Calculated properties

## H4 Li1 Na3 in Pm-3m
r2SCAN results
remark: doubtful: the cell and its end members may not have kept one structure
mixing enthalpy with respect to Fm-3m NaH and Fm-3m LiH: 40.39 meV per atom

## Ca2 I1 N1(11-20) surface in R-3m, t_film = 5.6 Å
HSE06@PBE results
calculated VBM–CBM gap: 1.5 eV

## KBBF (KBe₂BO₃F₂), V_{K} (q = 0), calculated in a cell of 36 atoms
PBE results
calculated largest energy gap near the Fermi level: 6.407 eV
calculated highest occupied to lowest unoccupied eigenvalue gap: 0.000 eV
experimental value: undoped KBe2BO3F2 (R32): optical gap 9.7 eV (7 K, lowest)

## In1 Pd1 in P4/mmm, Hg_{In}, 6.25% Hg doping, +1% biaxial strain in the (001) plane
PBE results
remark: doubtful
mean density of states in a window of roughly ±0.4 eV centred on EF: 0.395 states/eV per atom

## KGa3 in Fm-3m
PBEsol results
heat of formation: 0.1 eV atom⁻¹

## Rh2O3(II)-type In₂O₃(010) surface, t_film = 8.3 Å
PBE0@PBE results
calculated Eg^dir: 2.364 eV
experimental value: In2O3 (Ia-3): optical gap 3.75 eV (direct, undoped)

## Hg2ZnTe3 in Imm2, (010) surface, 6.9 Å film
HSE06 results
calculated Eg^dir: 1.710 eV

## laurite (RuS₂), (001) facet, t_film = 11.2 Å
PBEsol results
calculated Eg^dir: 0.859 eV
experimental value: bulk RuS2 (Pa-3): smallest direct gap 1.85 eV

## Ge3 Ir2 Pd3 Pt1 in Pm
PET-OMat-S (machine-learned potential) results
G_VRH: 41.65 GPa
E_VRH: 115.9 GPa
highest Gamma-point phonon wavenumber of the calculated cell: 251.3 cm^-1
mixing enthalpy with respect to Pm PdPtGe and Pm PdIrGe: -20.61 meV per atom
νH: 0.391
longitudinal sound speed in the polycrystalline material: 4.180 km/s

## Ge7 Si1 in P-43m
PBE results
volume: 23 A^3/atom

## C1 N1 Zr3 in R3c, V_{C} (q = 0), supercell size: 30 atoms, reference: pure elements
LDA results
remark: doubtful: it includes the strain energy of another functional's geometry
defect formation enthalpy ΔHf: 1.7 eV

## Ge2 O8 Si1 Sn1 in C2
PBEsol results
volume: 15 A^3/atom